When HfNi2Ga (space group Fm-3m) is calculated with DFT (LDA), the bulk modulus is 196 GPa.
We ran DFT-r2SCAN on rock-salt NaI (2 GPa) and found that its mean electron effective mass is 0.27 electron masses.
We ran DFT-PBEsol on half-Heusler YNiBi and found that its calculated band gap is 0.20 eV.
Experiment gives MgO (periclase, Fm-3m) at ambient pressure a = 4.212 Å and a density of 3.56 g/cm³ (listed as specific gravity). When MgO (space group Fm$\bar{3}$m) (3 GPa) is calculated with DFT-PBEsol, the lattice constant a is 4.191 Å, the density is 3.637 g/cm³, the mean distance to the nearest neighbour is 2.095 Å, the shortest distance from Mg to its first shell of neighbours is 2.095 Å, the longest distance from Mg to its first shell of neighbours is 2.095 Å and the change in volume is -1.819 %.
Measurements on unstrained Mo (Im-3m) find a density of 10.22 g/cm³ (at STP). We ran DFT-PBEsol on bcc Mo (-0.8% isotropic strain within the (001) plane) and found that its density is 10.51 g/cm³, its mean distance to the nearest neighbour is 2.700 Å, its shortest distance from Mo to its first shell of neighbours is 2.700 Å, its longest distance from Mo to its first shell of neighbours is 2.700 Å and its strain normal to the (001) plane is 0.518 %.
We ran DFT-PBE on B2 CuPd (space group Pm$\bar{3}$m) (remark: doubtful) and found that its density of states within about 0.2 eV of the Fermi level is 0.680 states/eV per atom.
In the lab, Pt (Fm-3m) shows a volume of 15.09 Å³/atom (diffraction). We ran revPBE on fcc Pt and found that its volume is 15.7 Å³ per atom.
We ran PET-OMat-S (machine-learned potential) on rutile GeO$_{2}$ (space group P4$_{2}$/mnm) (+1.5% biaxial strain parallel to (001), zero out-of-plane strain) and found that its energy relative to the unstrained cell is 4.927 meV/atom and its mean in-plane stress, positive in tension is 5.080 GPa.
In experiments on SiO2 (P42/mnm) at ambient pressure, the optical gap is 8.75 eV (single crystal, 290 K, optical absorption threshold). When stishovite (SiO$_{2}$) (8 GPa) is calculated with GW (G₀W₀@PBEsol), the calculated band gap is 8.72 eV.
Experimentally, GaP (F-43m) has a smallest direct gap of 2.78 eV (298 K, at zone centre). We ran PBE0@PBE on zinc-blende GaP (space group F-43m) and found that its calculated smallest direct gap is 3.497 eV.
When CaMg$_{3}$O$_{4}$ (space group Pm$\bar{3}$m) is calculated with DFT (LDA) (remark: doubtful: it includes the strain energy of another functional's geometry), the energy of mixing from CaO and MgO in the Fm-3m structure is 138.9 meV/atom.
We ran DFT-PBEsol on layered LiRhO2 (space group R-3m) and found that its lowest optical phonon at the zone centre (negative if imaginary) is 147.8 cm⁻¹, its mean electronic relative permittivity is 7.447 and its long-wavelength refractive index (mean over directions) is 2.729.